Simulation summary

HISS predicts that substitutional Cr on the vanadium site in monoclinic CaV2O6 (space group C2/m, No. 12) (x_Cr = 16.7%) (remark: doubtful) has a computed max. energy gap near EF of 4.188 eV. HSEsol predicts that substitutional Ni on the Pb site in alpha-PbO (1-in-16 replacement) has a computed max. energy gap near EF of 2.082 eV and a computed E_gap (HOMO-LUMO) of 2.082 eV. Experiment gives undoped PbO (α-PbO litharge, tetragonal, P4/nmm) a band gap of 1.92 eV. PBEsol gives substitutional Se on the O site (3-fold site) in rhombohedral ZnIn2TiO6 (space group R3, No. 146) (1-in-24 replacement) a computed max. energy gap near EF of 1.651 eV and a computed E_gap (HOMO-LUMO) of 1.651 eV. N12-SX gives orthorhombic MgPb4S5 (space group Immm, No. 71) a computed max. energy gap near EF of 1.090 eV and a computed E_gap (HOMO-LUMO) of 1.090 eV. HSE06 gives a neutral H interstitial in CaCuW2O8 (space group P-1) (36-atom cell) (remark: doubtful) a computed max. energy gap near EF of 0.955 eV. PBEsol predicts that substitutional In on the W site in alpha-WO3 (space group P4/ncc, No. 130) (x_In = 25%) (remark: doubtful: the cells may differ in a second way, such as a distortion that only some of them made, so their differences needn't come from the stated change) has a computed max. energy gap near EF of 0.366 eV. Measurements on undoped WO3 (P21/c) find a band gap of 2.6 eV. HSE06 gives Pb4Hf2Ti2SeO11 (space group P1) (close pair) a computed max. energy gap near EF of 2.991 eV and a computed E_gap (HOMO-LUMO) of 2.991 eV. r2SCAN predicts that an ultrathin sheet of Bi2O2BrI has a computed max. energy gap near EF of 1.862 eV and a computed E_gap (HOMO-LUMO) of 1.862 eV. r2SCAN predicts that a neutral Te vacancy (next to 1 Cd, 1 Hg and 2 Zn) in orthorhombic CdHgZn2Te4 (space group Amm2, No. 38) (32-site supercell) has a computed max. energy gap near EF of 1.262 eV and a computed E_gap (HOMO-LUMO) of 1.262 eV. r2SCAN predicts that P substituting for N in Ge2N2O (space group Cmc21) (12.5% P) has a computed max. energy gap near EF of 2.970 eV and a computed E_gap (HOMO-LUMO) of 2.970 eV. HSE06 predicts that trigonal Ba2CaS3 (space group P-3m1, No. 164) has a computed max. energy gap near EF of 3.077 eV and a computed E_gap (HOMO-LUMO) of 3.077 eV. r2SCAN gives a neutral F vacancy (next to 1 Au) in monoclinic CuAuF5 (space group C2/c, No. 15) (28-site supercell) a computed max. energy gap near EF of 0.699 eV and a computed E_gap (HOMO-LUMO) of 0.699 eV. r²SCAN+D3(BJ)-ATM predicts that substitutional Cu on the Zn site (site 2 of 2) in monoclinic Zn3Ta2O8 (space group C2/c, No. 15) (1-in-6 replacement) has a computed max. energy gap near EF of 2.507 eV and a computed E_gap (HOMO-LUMO) of 0.920 eV. When undoped Zn3Ta2O8 (C2/c) is measured, the band gap is 4.5 eV (powder, UV-Vis diffuse reflectance). r2SCAN gives a neutral O vacancy (site 2 of 3) in monoclinic BaSrSiO4 (space group P2_1/m, No. 11) (56-site supercell) a computed max. energy gap near EF of 3.424 eV and a computed E_gap (HOMO-LUMO) of 3.424 eV. DD-r²SCANH gives Mn substituting for Ga in zinc-blende GaSb (space group F-43m) (1 in 16) a computed max. energy gap near EF of 0.340 eV and a highest spin magnetic moment among all atomic sites of 4.119 μB. In experiments on undoped GaSb (sphalerite, F-43m), the band gap is 0.72 eV. r²SCAN+rVV10 predicts that substitutional Sb on the Te site (4-fold site) in triclinic Ca2NiTe4O10Cl2 (space group P-1, No. 2) (1-in-8 replacement) (remark: doubtful: the cell isn't fully relaxed) has a computed max. energy gap near EF of 0.933 eV and a computed E_gap (HOMO-LUMO) of 0.663 eV.